First-principles data

With SevenNet-0 (machine-learned potential), we obtain for TaCo2Al (Fm-3m) (remark: without LO-TO splitting) a highest zone-center phonon frequency of 228 cm-1.
Calculations on wurtzite BP (P63mc) (-1.6% uniaxial strain along [11-20]) with r2SCAN (remark: without LO-TO splitting) yield a highest zone-center phonon frequency of 837 cm-1. In experiments on unstrained BP (zinc blende, F-43m), the highest zone-centre phonon is 794 cm⁻¹ (300 K, Raman scattering).